| Compound | Space group | Method | Result | measured |
|---|---|---|---|---|
| cubic BiNaS2 | Fd-3m, no. 227 | r2SCAN+rVV10 | theoretical band gap 2.11 eV | BiNaS2 (alloy, Fm-3m): band gap 1.4 eV (nanostructure, optical absorption) |
| tetragonal CaCs2SiTe4 | I-42m, no. 121 | r2SCAN+rVV10 | net magnetization 0.00 μ_B/atom | - |
| orthorhombic TiLi2O3 | Cmc21, no. 36 | r2SCAN meta-GGA | low-frequency dielectric constant 7.2 | TiLi2O3 (β, monoclinic, C2/c): static permittivity 22.2 (ceramic, microwave frequency, sintered at 1250 C, not fully dense (3.183 g/cm3)) |
| tetragonal SnTl4S3 | I4cm, no. 108 | HSE06 hybrid DFT | theoretical band gap 1.04 eV | - |
| PtSe | R-3 | r2SCAN meta-GGA | volume per atom 19.6 Å3/atom | - |
| C15 Co2Lu | - | a learned potential, at 300 K with vibrations, on a structure that the potential relaxed and DFT didn't | volume at 300 K from a machine-learned potential including vibrational effects 14.92 Å3/atom | volume 15.06 Å³/atom (diffraction) |
| orthorhombic ZnLa2O4 | Cmce, no. 64 | r2SCAN meta-GGA | volume per atom 14.0 Å3/atom | - |
| trigonal AlSrGeH | P3m1, no. 156 | r2SCAN+rVV10 | density 4.08 g/cm3; decomposition energy (negative if stable) -63 meV per atom; cohesive energy per atom 3.65 eV per atom | - |